As measured, AsI3 (R-3) has a highest zone-centre phonon of 216 cm⁻¹ (solid-state vibrational spectra). SevenNet-0+D3(BJ) (machine-learned potential) gives AsI3 in R-3 (remark: without LO-TO splitting) a top optical phonon of 184 cm-1.

As measured, HgIn2S4 (Fd-3m) has a smallest direct gap of 1.75 eV (optical reflection). GGA-PBE predicts that mercury thioindate in P-42m has a calculated smallest direct gap of 1.040 eV.

HSE06+D3(BJ)-ATM gives BaSrHf2O6 in Imm2 a calculated band gap of 5.49 eV.

LDA predicts that a 2D slab of InSbSeTe2 has a lowest optical phonon at the zone centre (negative if imaginary) of 29.98 cm⁻¹.

rVV10 predicts that CuGeO2 in P4/nmm (keeping the SnGeO2 lattice) has a density of states within about 0.2 eV of the Fermi level of 0.254 states/eV per atom.

rigid-ion Morse (force field) gives SnGeSi2O8 in Imm2 (15 GPa) a volume of 9.1 Å³/atom.

r²SCAN+rVV10 predicts that HfZr2O6 in C2 ([100] axis strained uniaxially by -2.4%) (remark: doubtful) has a hole mass (harmonic mean over directions) of 2.435 m_e.

SevenNet-l3i5 (machine-learned potential) gives Ga2CO in P3m1 a bulk modulus of 134 GPa.

Measurements on LaInO3 (Pnma) find a volume of 13.97 Å³/atom (295 K, diffraction). LDA predicts that lanthanum indium oxide in P3m1 has a volume of 13.8 Å³/atom.

PBE+D3(BJ) predicts that BiSe2 in Pa-3 (remark: doubtful) has a density of states within about 0.4 eV of the Fermi level of 0.802 states/eV per atom.

When Sr3Fe2O5F2 (I4/mmm) is measured, a = 3.908, c = 21.383 Å (powder XRD). PBE+U gives Sr3Fe2O5F2 in I4/mmm a lattice constant a of 3.931 Å and a lattice constant c of 21.62 Å.

GFN1-xTB (tight binding) predicts that ordered Sn0.25Si0.75 in P-3m1 ((10-10) in-plane biaxial strain of -1.5%, no out-of-plane cell relaxation) (remark: without LO-TO splitting) has a top optical phonon of 481 cm-1.